DFT results

Within rev-vdW-DF2, FePdAsCl (space group Pmm2) (on the lattice of FeNiAsCl) is found to have a net magnetization of 0.7 μB/atom.
Within DFT-PBEsol, La2NiAlO6 (space group P4/mmm) (remark: doubtful) is found to have a net magnetization of 0.0 μB/atom.
Within DFT-PBEsol, FeCoNi2 (space group Pmma) (-0.8% biaxial strain in the (001) plane) is found to have a net magnetization of 1.3 μB/atom.
Within DFT-r2SCAN, tetragonal CrTlAg2F6 (space group P4/mnc) is found to have a net magnetization of 0.3 μB/atom.
Within DFT-PBE, rhombohedral PtNi (space group R-3m) (+1% equibiaxial strain in (0001)) is found to have a net magnetization of 0.5 μB/atom. When unstrained Ni0.5Pt0.5 (alloy, Fm-3m) is measured, the saturation moment per atom is 0.22 μB (average moment per atom).
Within PBE+U, Fe3NiCr2O8 (space group C2/m) is found to have a net magnetization of 0.3 μB/atom.
CsFeTe2 (space group C2/c) was studied in DFT-PBEsol, where its net magnetization equals 0.0 μB/atom.
tetragonal Ni3Pt3Fe2 (space group P4mm) (+1% equibiaxial strain in (001)) was studied in DFT-PBE, where its net magnetization equals 1.2 μB/atom.